{"formula": "cesium bromide", "sg": "P6₃/mmc", "case": "initial symmetry P63/mmc", "xc": "GGA-PBEsol", "volume [A^3/atom]": 46.1}
{"formula": "NPV₂", "sg": "P6₃/mmc", "xc": "HSE", "min. optical phonon freq. at Γ (imag. as negative) [cm^-1]": 138.8}
{"formula": "Al₂Nb₃", "sg": "P4/mbm", "xc": "SOGGA", "volume [A^3/atom]": 16.7}
{"formula": "magnesium telluride", "sg": "F-43m", "case": "-1% [110] uniaxial strain", "xc": "GGA-PBEsol", "computed min. direct gap [eV]": 2.314, "experiment": "unstrained MgTe (F-43m): band gap 3.6 eV"}